First-principles data

DFT (r2SCAN) gives EuZrS3 (space group Pnma, #62) a calculated direct gap E_g^dir of 0.06 eV. As measured, it has an optical gap of 1.09 eV (at an unstated temperature, by ultraviolet-visible-near-infrared spectroscopy).